GGA-PBE run on (100)-oriented CSi2 surface (Imm2, No. 44), film thickness 6.4 Å finished: surface energy σ = 1.6 J/m²
WC run on GeSi2O6 (C2, No. 5) finished: calculated width of the largest electronic gap close to EF = 4.653 eV, calculated electronic gap between occupied and empty levels = 4.653 eV
GGA-PBEsol run on (001)-oriented HfSiO4 surface (P2_1/c, No. 14), film thickness 7.5 Å finished: ionization potential = 5.8 eV
r²SCAN run on (100)-oriented CaPd2Ge2 surface (I4/mmm, No. 139), film thickness 6.5 Å (remark: doubtful: it includes the strain energy of another functional's geometry) finished: surface energy σ = 1.1 J/m²
PET-OMAD-S (machine-learned potential) run on Pd (Fm-3m, No. 225) finished: volume per atom = 15 A^3/atom [measured: volume 14.75 Å³/atom (diffraction)]
GGA-PBE run on (010)-oriented Zn3STe2 surface (Cm, No. 8), film thickness 18.9 Å finished: ionization potential = 5.1 eV
GGA-PBEsol run on (10-11)-oriented Ca2P surface (R-3m, No. 166), film thickness 10.6 Å finished: work function φ = 2.6 eV
MACE-MPA-0+D3(BJ) (machine-learned potential) run on W2S2SeTe (P3m1, No. 156), neutral V_Te, 24-atom cell, μi = μi(pure element) finished: defect formation enthalpy ΔHf = 1.2 eV
PBE+D3(BJ) run on (110)-oriented zinc-blende GaAs surface (F-43m, No. 216), film thickness 10.2 Å finished: calculated band gap = 0.8 eV [measured: bulk GaAs (zincblende, F-43m): band gap 1.43 eV]
GGA-PBEsol run on TiMoAl6 (C2/m), Cd substituting for Al (next to 8 Al, 3 Mo and 1 Ti), 1 in 18 finished: DOS within ~0.4 eV of EF = 0.324 states/eV per atom
GGA-PBEsol run on RhCo (P-6m2, No. 187) finished: volume per atom = 12 A^3/atom
HSE03 run on WMo3SeSTe6 (Pm, No. 6) finished: calculated band gap = 1.0 eV
GGA-PBE run on TiO2, (100)-cut slab, ~9 Å thick finished: a-axis length = 2.965 angstrom, lattice constant b = 4.646 angstrom, mean nearest-neighbour (NN) spacing = 1.856 angstrom, height difference Δz between the highest and lowest atoms = 8.920 angstrom
GGA-PBE run on (010)-oriented monoclinic HfO2 surface (P2_1/c, No. 14), film thickness 7.7 Å finished: calculated smallest valence-to-conduction band gap at the same k-point = 2.228 eV [measured: bulk HfO2 (monoclinic, P21/c): smallest direct gap 5.61 eV (powder, 300 K, diffuse reflectance)]
r2SCAN+D3(BJ) run on Mo4S3Se3Te2 (Pm, No. 6), neutral V_Te (site 1 of 2), supercell size: 24 atoms finished: mean outward displacement of first-shell atoms from the defect site = -0.073 angstrom, greatest distance moved by any host atom = 0.095 angstrom
GGA-PBE run on CdO (F-43m), (110) surface, 9.1 Å film finished: EA = 5.1 eV
PBEsol+D3(BJ) run on Cd6TeS3Se2 (Cm) finished: calculated width of the largest electronic gap close to EF = 0.380 eV, calculated electronic gap between occupied and empty levels = 0.380 eV
GGA-PBEsol run on Rh2Sn (Pnma, No. 62), Ga_Sn, 1 in every 8 substituted finished: substitution energy = -0.2 eV
GGA-PBE run on (11-20)-oriented TiMoNH surface (R3m, No. 160), film thickness 8.9 Å finished: DOS within ~0.2 eV of EF = 0.667 states/eV per atom
r2SCAN0 run on GaAl2BN4 (Pm), neutral Ga vacancy, 32-atom cell (remark: doubtful) finished: calculated width of the largest electronic gap close to EF = 1.568 eV
GGA-PBEsol run on (110)-oriented ordered Hf0.5Ti0.5N surface (P4/mmm, No. 123), film thickness 8.8 Å finished: work function φ = 2.4 eV
r²SCAN run on YCu (Pm-3m), neutral Cu-on-Y antisite, 32-atom cell, Y-rich finished: defect formation enthalpy ΔHf = 2.2 eV
GGA-PBEsol run on (110)-oriented BeZnO2 surface (I-42d, No. 122), film thickness 4.5 Å finished: ionization potential = 6.3 eV
GGA-PBE run on HfZr2Ta3N6 (P-62m, No. 189) finished: bulk modulus K = 289 GPa
PET-OMat-S (machine-learned potential) run on (11-20)-oriented ordered Hg0.4Zn0.6S surface (R3m, No. 160), film thickness 7.8 Å finished: surface energy σ = 0.2 J/m²
PBE0@PBE run on W2S3Te (Pmn21), sheet, 2 layers finished: calculated band gap = 1.8 eV
LDA run on OsO2 (P42/mnm), neutral O vacancy, 24-atom cell finished: DOS within ~0.4 eV of EF = 0.649 states/eV per atom
GGA-PBEsol run on ZrNbO4 (P-4m2, No. 115), Y_Zr, 1 in every 4 substituted finished: substitution energy = -1.4 eV
revPBE run on Ru, (10-10)-cut slab, thickness ~7 Å, Ir replacing the outermost Ru atoms finished: DOS within ~0.2 eV of EF = 1.029 states/eV per atom
MACE-MPA-0 (machine-learned potential) run on TaNbSi2C4 (P3m1), neutral Ta interstitial, 32-atom cell, from the pure elements finished: defect formation enthalpy ΔHf = 2.3 eV
GGA-PBEsol run on Pb3SnS4 (Cmmm, No. 65) finished: volume per atom = 25 A^3/atom
GGA-PBEsol run on Hf4TiC2N3 (Cm, No. 8), Bi_Hf (site 2 of 4), 1 in every 12 substituted finished: substitution energy = 8.1 eV